CuRhO2 (space group R-3m) by DFT-PBEsol => lowest optical phonon at the zone centre (negative if imaginary) 60.59 cm⁻¹
Y4CdHg3 (space group Im-3m) by DFT-PBEsol => bulk modulus 71 GPa
TiWN2 (space group P-6m2) by rSCAN => formation energy -1.2 eV/atom
wurtzite AlP (space group P63mc) by PBEsol on HSE06 bands + spin-orbit coupling (remark: doubtful) => electron mobility at 300 K (mean over directions) 303.0 cm²/(V s), electron mobility at 300 K (in the basal plane) 393.7 cm²/(V s), electron mobility at 300 K (along c) 121.6 cm²/(V s), hole mobility at 300 K (mean over directions) 99.46 cm²/(V s), hole mobility at 300 K (in the basal plane) 110.2 cm²/(V s); vs experiment: AlP (sphalerite): electron mobility 80 cm²/(V s) (298 K); AlP (zincblende, F-43m): electron mobility 80 cm²/(V s) (300 K, high purity)
Ni2Ga3 (space group P-3m1), +2% biaxial strain in the (0001) plane by DFT-PBEsol => resistivity from phonons at 300 K (in the basal plane) 7.543 μΩ cm, resistivity from phonons at 300 K (along c) 10.87 μΩ cm, electron-phonon coupling constant λ 0.197, electrons' mean free path at 300 K 16.90 nm
AlB2-type TiB2, +1% biaxial strain in the (0001) plane by DFT-PBE (remark: doubtful) => Drude plasma energy (in the basal plane) 3.470 eV
GaAl2P2N (space group I-4m2) by PET-OMat-S+D3(BJ) (machine-learned potential) => bulk modulus 106 GPa
BaPb2As2 (space group P-3m1) by DFT-PBEsol => bulk modulus 37 GPa
luzonite Al0.25Ga0.75As (space group P-43m) by PET-OMAD-S (machine-learned potential) => shear modulus (Hill average) 37.08 GPa, Young's modulus (Hill average) 93.30 GPa, highest zone-centre vibration of the computed cell 343.7 cm⁻¹, energy of mixing from GaAs and AlAs in the F-43m structure 3.336 meV/atom, Poisson's ratio (Hill average) 0.258, Vickers hardness (empirical estimate) 5.598 GPa
TaSiC2 (space group P3m1) by DFT-r2SCAN => volume 12 Å³/atom
c-BN, -2.4% uniaxial strain along [110] by DFT (LDA) => computed band gap 4.2 eV; vs experiment: unstrained BN (zincblende, F-43m): band gap 6.4 eV (300 K, indirect)
GaBAsSb (space group R3m), +1.6% biaxial strain in the (0001) plane by DFT-PBEsol => lattice constant a 3.898 Å, lattice constant c 18.96 Å, density 5.534 g/cm³, mean distance to the nearest neighbour 2.236 Å, shortest distance from Sb to its first shell of neighbours 2.362 Å, longest distance from Sb to its first shell of neighbours 2.635 Å
rock-salt LaTe (space group Fm-3m) by DFT (LDA) => volume 32 Å³/atom; vs experiment: volume 33.32 Å³/atom (diffraction)
ZrSiSe (space group P4/nmm) by DFT-PBEsol (remark: without LO-TO splitting) => highest zone-center phonon frequency 337 cm-1
TlInS2-III (space group P63/mmc) by PET-OMat-S (machine-learned potential) => volume 25 Å³/atom; vs experiment: volume 23.43 Å³/atom (diffraction)
ScInN2 (space group P4/mmm), -3% biaxial strain in the (001) plane by PET-OMat-S (machine-learned potential) => energy relative to the unstrained cell 25.40 meV/atom, mean in-plane stress, positive in tension -11.99 GPa
cooperite (PtS), at 16 GPa by DFT-PBEsol => lowest optical phonon at the zone centre (negative if imaginary) 106.5 cm⁻¹
B2 HfRu (space group Pm-3m) by DFT-PBEsol => density of states within about 0.2 eV of the Fermi level 0.228 states/eV per atom, mean Fermi velocity 7.346 10⁵ m/s, shear modulus (Hill average) 105.0 GPa, Young's modulus (Hill average) 271.2 GPa, elastic constant C11 406.4 GPa, elastic constant C12 121.7 GPa
HfSiSe (space group P4/nmm) by DFT (LDA) => formation energy -1.1 eV/atom
TiTaNbAl5 (space group P4/mmm) by PET-OMAD-S (machine-learned potential) => bulk modulus 120 GPa
TaSiN2 (space group P3m1) by DFT (LDA) (remark: doubtful: it includes the strain energy of another functional's geometry) => formation energy -1.1 eV/atom
beta-MoB (space group Cmcm) by DFT (LDA) => density of states within about 0.2 eV of the Fermi level 0.445 states/eV per atom, mean Fermi velocity 5.837 10⁵ m/s
hcp Li (space group P63/mmc) by DFT-PBEsol => elastic constant C13 4.43 GPa, elastic constant C33 31.29 GPa, elastic constant C44 4.11 GPa, Drude plasma energy (mean over directions) 6.532 eV, Drude plasma energy (in the basal plane) 6.534 eV, Drude plasma energy (along c) 6.528 eV; vs experiment: Li (Im-3m): plasma energy 6.4 eV (Drude fit to optical data), plasma energy 6.4 eV (by fitting optical data)
zinc-blende ZnO, -2.4% uniaxial strain along [110] by DFT-PBEsol => mean electron effective mass 0.12 m_e; vs experiment: unstrained ZnO (wurtzite, P63mc): electron mass 0.28 m_e (isotropic)